First-principles data

[PBE+D3] trirutile Ta2CoO6 (remark: D3 may have made this false): energy of formation = -2.38 eV per atom
[PBEsol] trirutile Ta2ZnO6: energy of formation = -2.58 eV per atom
[B3LYP] cubic SnPtHf (F-43m): energy of formation = -1.12 eV per atom
[LDA] tetragonal WNa3O4Cl (P4/nmm): energy of formation = -2.28 eV per atom
[SCAN] orthorhombic GaLiSe2 (Pna21): energy of formation = -1.00 eV per atom
[PBE+D3] tetragonal Li2B4O7 (I41cd): energy of formation = -2.45 eV per atom [experimental value: formation enthalpy = -804 kcal/mol (298 K)]
[HSE06+D3] orthorhombic CrAs: energy of formation = -0.45 eV per atom
[PBE] KZn4(BO3)3 (P2/c): energy of formation = -1.94 eV per atom
[B3LYP] monoclinic Ga2S3 (Cc): energy of formation = -0.80 eV per atom [experimental value: formation enthalpy = -122.8 kcal/mol (298 K)]
[MS2] NaCaB5O6(OH)6·5H2O (P-1): energy of formation = -1.64 eV per atom
[r2SCAN+D4] Heusler Co2FeGe (Fm-3m): energy of formation = -0.22 eV per atom [experimental value: formation enthalpy = -46 kJ/mol, or -0.12 eV per atom (give or take 0.022, at 298 K, by direct synthesis calorimetry)]
[r²SCAN] monoclinic Li6Rb5B11O22 (C2): energy of formation = -2.50 eV per atom
[optB88-vdW] monoclinic Li2SO4·H2O (P21): energy of formation = -1.73 eV per atom [experimental value: formation enthalpy = -414.8 kcal/mol for Li2SO4(H2O) (298 K)]
[revPBE] CsCl-type PdLu (Pm-3m): energy of formation = -0.90 eV per atom
[optB86b-vdW] orthorhombic EuF3 (Pnma): energy of formation = -3.80 eV per atom [experimental value: formation enthalpy = -1638 kJ/mol]
[SCAN] Heusler InMnCu2: energy of formation = -0.05 eV per atom
[LDA] LuNi2B2C (I4/mmm): energy of formation = -0.56 eV per atom
[r²SCAN] rhombohedral ScCl3 (R-3): energy of formation = -2.45 eV per atom [experimental value: formation enthalpy = -922 kJ/mol (298 K)]
[PBEsol] rhombohedral Cr2Sr3O8 (R-3m): energy of formation = -2.56 eV per atom
[optB86b-vdW] tetragonal AuLaSb2 (P4/nmm): energy of formation = -0.79 eV per atom
[B3LYP] orthorhombic HfPbO3 (Pbam): energy of formation = -2.74 eV per atom
[vdW-DF2] rock-salt TaC (Fm-3m): energy of formation = -0.43 eV per atom [experimental value: formation enthalpy = -34.2 kcal/mol (NaCl type, 298 K)]
[PBE0] EuBiW2O9 (Pnma): energy of formation = -2.20 eV per atom
[PBEsol] M'-TaYO4 (P2/c): energy of formation = -3.35 eV per atom [experimental value: formation enthalpy = -2067 kJ/mol, or -3.571 eV/atom (M' monoclinic, powder, 298 K, oxide melt solution calorimetry with literature oxide enthalpies)]